{"formula": "CoLi4S7Sn2", "sg": "C2", "xc": "r2SCAN", "ΔHf [eV/atom]": -1.0}
{"formula": "Se4TiW", "sg": "Cmmm", "xc": "LDA", "ΔHf [eV/atom]": -0.5}
{"formula": "FeSbSc", "sg": "P63mc", "case": "spins ferromagnetic", "xc": "r2SCAN", "remark": "doubtful: it includes the strain energy of another functional's geometry", "ΔHf [eV/atom]": -0.5}
{"formula": "Cd3SeTe2", "sg": "Immm", "xc": "PBEsol", "ΔHf [eV/atom]": -0.3}
{"formula": "ordered CaAl0.5Ga0.5SnH", "sg": "P3m1", "xc": "SG4", "remark": "doubtful: it includes the strain energy of another functional's geometry", "ΔHf [eV/atom]": -0.4}
{"formula": "Cu11Rh", "sg": "C2/m", "xc": "HSE06", "ΔHf [eV/atom]": 0.0}
{"formula": "Mg4CdZnS6", "sg": "P2/m", "xc": "HSE06", "ΔHf [eV/atom]": -1.3}
{"formula": "Ni4Si4TaZr2", "sg": "Imm2", "xc": "MACE-MPA-0 (machine-learned potential)", "ΔHf [eV/atom]": -0.8}
{"formula": "Ni3PtSb4Ti3", "sg": "Cm", "xc": "r2SCAN", "ΔHf [eV/atom]": -0.7}
{"formula": "AsNb5", "sg": "Cmmm", "xc": "PET-OMat-S (machine-learned potential)", "ΔHf [eV/atom]": -0.2}
{"formula": "L21 AlCo2Ti", "xc": "PBEsol", "ΔHf [eV/atom]": -0.6, "lab value": "formation enthalpy -220 kJ/mol (powder, 298 K, high-temperature direct synthesis calorimetry)"}
{"formula": "CuGdSi", "sg": "P4/nmm", "xc": "r2SCAN", "ΔHf [eV/atom]": -0.6}
{"formula": "potassium tetrachloroaurate (KAuCl4)", "sg": "P21/c", "xc": "PBEsol", "ΔHf [eV/atom]": -1.0, "lab value": "formation enthalpy -609 kJ/mol (isoperibol solution calorimetry)"}
{"formula": "Ca4ZnCu5Sn2", "sg": "Amm2", "xc": "r2SCAN", "ΔHf [eV/atom]": -0.3}
{"formula": "In4Ni8ScTi2Zr", "sg": "I4/mmm", "xc": "mBEEF", "remark": "doubtful: it includes the strain energy of another functional's geometry", "ΔHf [eV/atom]": -0.5}
{"formula": "ZrHf3Si3Ge", "sg": "Pm", "xc": "PET-OMat-S (machine-learned potential)", "ΔHf [eV/atom]": -0.8}